ordered Ge0.5Si0.5O2 (Cmmm), on the lattice of SnSiO4 by PBEsol (remark: without LO-TO splitting) → maximum zone-center phonon frequency (no LO-TO splitting) 710 1/cm
Bi3SbTe6, sheet, +3% biaxial strain in its plane by PBE+D3 → E_vac − E_CBM 4.74 eV
InAlPSb (R3m), -1% biaxial strain in the (0001) plane by r²SCAN → strain energy 2.331 meV/atom, avg. in-plane stress (+ = tension) -1.372 GPa
NaZnP (P4/nmm), +1.5% uniaxial strain along [001] by PBE → volume per atom 19.4 Å3/atom
C, sheet, +1% biaxial strain in its plane by r²SCAN → vacuum work function 4.36 eV
CoB (Pnma) by PET-MAD-S 1.6 (machine-learned potential) → volume per atom 7.5 Å3/atom [experiment: volume = 7.86 Å³/atom (diffraction)]
GaSe (P-6m2), +2.4% uniaxial strain along [11-20] by PET-OMAD-S+D3(BJ) (machine-learned potential) → strain energy 3.292 meV/atom, stress along the uniaxial loading direction (positive for tension) 1.914 GPa
KLiS (P6_3/mmc) by PBEsol → elastic stiffness constant C33 38.70 GPa, elastic stiffness constant C44 19.97 GPa, Poisson's ratio (Hill) 0.212, polycrystalline P-wave velocity 5.431 km/s, vt (polycrystal) 3.284 km/s, ΘD (elastic) 384.3 K
TiVS4 (P-3m1), on the lattice of HfVS4 by r²SCAN → calculated electronic band gap 0.00 eV
PbF2 (Fm-3m) by r²SCAN → bulk modulus 77 GPa [experiment: bulk modulus = 60.7 GPa (β)]
ScGaO3 (R3c), -1% biaxial strain in the (0001) plane by PBEsol → strain energy 2.612 meV/atom, avg. in-plane stress (+ = tension) -3.930 GPa
cinnabar (HgS) by PET-OMat-S (machine-learned potential) → isotropic shear modulus μ (Hill approximation) 7.27 GPa, Hill-averaged Young's modulus 16.92 GPa, elastic stiffness constant C11 14.52 GPa, elastic stiffness constant C12 2.51 GPa, elastic stiffness constant C13 4.25 GPa, elastic stiffness constant C33 28.73 GPa [experiment: C11 = 35 GPa (α, 300 K), C12 = 7.02 GPa (α (cinnabar), single crystal, constant electric field), C13 = 8.66 GPa (α (cinnabar), single crystal, constant electric field), C33 = 50.92 GPa (α (cinnabar), single crystal, constant electric field)]
ScAlN2 (P4/mmm) by optB86b-vdW → direction-averaged hole mass mh (harmonic mean) 0.288 mₑ
ordered Al0.25Ga0.75N (P3m1), -2.25% uniaxial strain along [11-20], other dimensions held by AM05 → direction-averaged hole mass mh (harmonic mean) 0.508 mₑ, strain energy 6.292 meV/atom, stress along the uniaxial loading direction (positive for tension) -8.105 GPa
Mg3CdZn2S6 (Pm) by HSE06@PBE → calculated electronic band gap 3.22 eV
Li2TaNbO6 (C2/m), -1.2% uniaxial strain along [100] by PBEsol (remark: doubtful) → electron effective mass m* 2.35 mₑ
SnPtS3Se, two-dimensional structure by PBE0@PBE → calculated electronic band gap 2.73 eV
ZnCd2WN4 (Pc), -1.5% biaxial strain in the (001) plane by r²SCAN → direction-averaged hole mass mh (harmonic mean) 1.305 mₑ, strain energy 3.807 meV/atom, avg. in-plane stress (+ = tension) -2.770 GPa
ZrSiO4 (P2/c) by PBE → lattice constant a 5.317 Å, b 5.380 Å, lattice constant c 5.430 Å, theoretical density 4.409 g/cc, average nearest-neighbor distance 1.824 Å, conventional unit-cell parameter β 117.3 degrees [experiment: ZrSiO4 (zircon, I41/amd): density = 4.68 g/cm³ (theoretical density)]
TiCrAlC (P3m1), at 4 GPa by PBEsol → volume per atom 11.8 Å3/atom
high quartz (SiO2), +4.5% shear strain between [11-20] and [1-100] by HSE06@PBE → calculated electronic band gap 7.33 eV [experiment: unstrained SiO2 (phase not stated): band gap = 9.0 eV (indirect)]
rock-salt NbC (Fm-3m) by r²SCAN+rVV10 → mean density of states in a window of roughly ±0.2 eV centred on EF 0.360 states/eV per atom, average Fermi velocity 8.301 10⁵ m/s, isotropic shear modulus μ (Hill approximation) 207.1 GPa, Hill-averaged Young's modulus 509.7 GPa, elastic stiffness constant C11 674.7 GPa, elastic stiffness constant C12 135.7 GPa [experiment: shear modulus = 167 GPa (average shear modulus), Young's modulus = 580 GPa, C11 = 620 GPa (rock salt, single crystal), C12 = 200 GPa (rock salt, single crystal)]
MoMn (Cmmm), -0.5% uniaxial strain along [100] by PBEsol → volume per atom 13.2 Å3/atom
double perovskite Sr2CuTeO6, +2.4% biaxial strain in the (001) plane, other dimensions held by PBEsol → magnetic moment 0.10 μB/atom
HfTaSe2Te2, sheet, on the lattice of HfVSe2Te2 by PBEsol (remark: doubtful) → vacuum work function 4.75 eV
ordered Hf0.4Ti0.6N (R-3m) by PBE → lattice constant a 3.109 Å, lattice constant c 37.60 Å, theoretical density 9.033 g/cc, average nearest-neighbor distance 2.176 Å, d_min(N–first shell) 2.138 Å, longest N–neighbour distance in the first coordination sphere 2.223 Å
SnO (Pmn21), +1% biaxial strain in the (010) plane, other dimensions held by PBE+D3(BJ)+SOC (remark: doubtful: it relaxed to a cell whose proportions differ from the given one's by over 8%) → strain energy 0.914 meV/atom, avg. in-plane stress (+ = tension) 0.809 GPa
LiLu4AlSe8 (F-43m), +2.4% biaxial strain in the (110) plane by PBEsol → theoretical density 6.259 g/cc, average nearest-neighbor distance 2.567 Å, d_min(Lu–first shell) 2.710 Å, longest Lu–neighbour distance in the first coordination sphere 2.904 Å, (110) out-of-plane strain -1.990 %
CsMnCl3 (R-3m), +3% uniaxial strain along [1-100] by PBEsol (remark: not the ground state) → volume per atom 27.4 Å3/atom [experiment: unstrained CsMnCl3 (R-3m): volume = 27.94 Å³/atom (diffraction)]
cubic perovskite KBiO3 (Pm-3m) by MACE-MPA-0 (machine-learned potential) → volume per atom 16.0 Å3/atom
cubic Laves phase LuCo2 by LDA → mean density of states in a window of roughly ±0.2 eV centred on EF 1.414 states/eV per atom, DOS spin polarization near EF -46.10 %, largest single-site spin moment (m_max) 0.940 Bohr magnetons
ordered Ba0.5Sr0.5Bi3 (P4/mmm) by PET-OMAD-S (machine-learned potential) → softest optical mode frequency at q = 0 (negative if unstable) 37.17 1/cm